Computed values

crystal & space group & experimental value & method & result \\
\hline
YRh2 & Fd-3m & a = 7.498 Å (MgCu2 type (C15)) & vdW-DF3-opt2 & unit-cell parameter a 7.486 Å \\
rhombohedral GeNa$_{2}$S$_{4}$Sr & R3c, No. 161 & a = 23.543, c = 6.946 Å (296 K, diffraction) & MS2 & unit-cell parameter a 23.603 Å; cell length c 6.930 Å \\
orthorhombic neodymium orthoferrite & - & a = 5.584, b = 7.764, c = 5.453 Å (powder XRD, on the paper's own axes) & vdW-DF2 & unit-cell parameter a 5.809 Å; lattice constant b 7.930 Å; cell length c 5.561 Å \\
bytízite (Cu$_{3}$SbSe$_{3}$) & - & a = 7.981, b = 10.604, c = 6.834 Å (powder, X-ray diffraction, on the paper's own axes) & GGA-PBEsol & unit-cell parameter a 7.946 Å; lattice constant b 10.508 Å; cell length c 6.708 Å \\